Calculated properties

OsNi2Si in Fm-3m | SevenNet-l3i5 (machine-learned potential) | lowest optical-branch frequency at the BZ center (negative for an imaginary mode) -28.30 1/cm
CoPtSi4 in P4/mmm | MACE-MPA-0 (machine-learned potential) (remark: without LO-TO splitting) | highest Γ-point phonon frequency 336 1/cm
RhFe in Cmmm | LDA | formation energy per atom 0.21 eV per atom
zinc germanium nitride in R3m | SevenNet-l3i5 (machine-learned potential) (remark: without LO-TO splitting) | highest Γ-point phonon frequency 755 1/cm [observed: ZnGeN2 (Pna21): highest zone-centre phonon = 785.9 cm⁻¹ (single crystal, polarized micro-Raman)]